AlCrMgS4 (Imma)
functional: r2SCAN
maximum local magnetic moment: 2.78 μ_B
volume magnetization μ_0M: 0.00 T
energy gain of the FM state over the most stable alternative spin configuration: -7 meV per magnetic atom

SrFe2As2 (Sr-122) (I4/mmm)
functional: r2SCAN
maximum local magnetic moment: 2.86 μ_B
volume magnetization μ_0M: 0.00 T
abs((N_↑ − N_↓)/(N_↑ + N_↓)) at E_F: 0.00 %
energy gain of the FM state over the most stable alternative spin configuration: -226 meV per magnetic atom
measured: ordered moment = 1.01 μB (for Fe, in the slightly orthorhombic phase below 205 K, at 1.5 K, by neutron diffraction, on a powder)

NdMnO3 (neodymium manganite) (Pnma)
functional: r²SCAN+U
remark: 4f moments left out
maximum local magnetic moment: 3.36 μ_B
volume magnetization μ_0M: 0.77 T
energy gain of the FM state over the most stable alternative spin configuration: 6 meV per magnetic atom
measured: ordered moment = 3.22 μB (for Mn, 1.5 K, neutron powder diffraction)

Ge2Mn6Sn4Y (P6/mmm)
functional: r2SCAN
maximum local magnetic moment: 3.49 μ_B
volume magnetization μ_0M: 0.00 T
abs((N_↑ − N_↓)/(N_↑ + N_↓)) at E_F: 0.00 %
energy gain of the FM state over the most stable alternative spin configuration: -18 meV per magnetic atom
measured: ordered moment = 2.19 μB (hexagonal, Ge on 2c, single crystal, for Mn, 1.5 K, single-crystal neutron diffraction), saturation moment per atom = 0.9846 μB (hexagonal, Ge on 2c, single crystal, 1.8 K, DC magnetization)

Mn2CoGe3 (Cmmm)
functional: r2SCAN
maximum local magnetic moment: 2.50 μ_B
volume magnetization μ_0M: 0.00 T
abs((N_↑ − N_↓)/(N_↑ + N_↓)) at E_F: 0.00 %
energy gain of the FM state over the most stable alternative spin configuration: -28 meV per magnetic atom

Ag6CuF12 (R-3)
functional: r2SCAN
remark: the magnetic order is undecided
maximum local magnetic moment: 1.06 μ_B
volume magnetization μ_0M: 0.04 T
abs((N_↑ − N_↓)/(N_↑ + N_↓)) at E_F: 100 %
energy gain of the FM state over the most stable alternative spin configuration: 0.0 meV per magnetic atom

Ba2YFeO5 (P21/c)
functional: r²SCAN+U
maximum local magnetic moment: 3.72 μ_B
volume magnetization μ_0M: 0.00 T
energy gain of the FM state over the most stable alternative spin configuration: -3 meV per magnetic atom

LaCrTeO6 (P-31c)
functional: r²SCAN+U
maximum local magnetic moment: 2.43 μ_B
volume magnetization μ_0M: 0.00 T
energy gain of the FM state over the most stable alternative spin configuration: -5 meV per magnetic atom

Zr6Rh7Al16 (Fm-3m)
functional: r2SCAN
remark: the magnetic order is undecided
maximum local magnetic moment: 0.17 μ_B
volume magnetization μ_0M: 0.06 T
abs((N_↑ − N_↓)/(N_↑ + N_↓)) at E_F: 9 %

Br9Mo2Rb3 (P6_3/mmc)
functional: r²SCAN+U+rVV10
maximum local magnetic moment: 2.22 μ_B
volume magnetization μ_0M: 0.00 T
energy gain of the FM state over the most stable alternative spin configuration: -43 meV per magnetic atom

GdTeCl (Pmmn)
functional: r2SCAN
maximum local magnetic moment: 6.96 μ_B
volume magnetization μ_0M: 0.00 T
energy gain of the FM state over the most stable alternative spin configuration: -5 meV per magnetic atom

layered perovskite MoO4Sr2 (I4/mmm)
functional: r2SCAN
maximum local magnetic moment: 0.85 μ_B
volume magnetization μ_0M: 0.00 T
abs((N_↑ − N_↓)/(N_↑ + N_↓)) at E_F: 0.00 %
energy gain of the FM state over the most stable alternative spin configuration: -72 meV per magnetic atom

AsGaGd2O7 (Imma)
functional: r2SCAN
maximum local magnetic moment: 6.82 μ_B
volume magnetization μ_0M: 0.00 T
energy gain of the FM state over the most stable alternative spin configuration: -3.9 meV per magnetic atom

Co3MnSi4 (R3)
functional: r2SCAN
maximum local magnetic moment: 0.60 μ_B
volume magnetization μ_0M: 0.27 T
abs((N_↑ − N_↓)/(N_↑ + N_↓)) at E_F: 40 %
energy gain of the FM state over the most stable alternative spin configuration: 27 meV per magnetic atom

Sr3AlO (Pm-3m)
functional: r2SCAN
maximum local magnetic moment: 0.29 μ_B
volume magnetization μ_0M: 0.00 T
abs((N_↑ − N_↓)/(N_↑ + N_↓)) at E_F: 0.00 %
energy gain of the FM state over the most stable alternative spin configuration: -11 meV per magnetic atom

CuPdO2 (Pmna)
functional: r2SCAN
maximum local magnetic moment: 0.58 μ_B
volume magnetization μ_0M: 0.00 T
energy gain of the FM state over the most stable alternative spin configuration: -50 meV per magnetic atom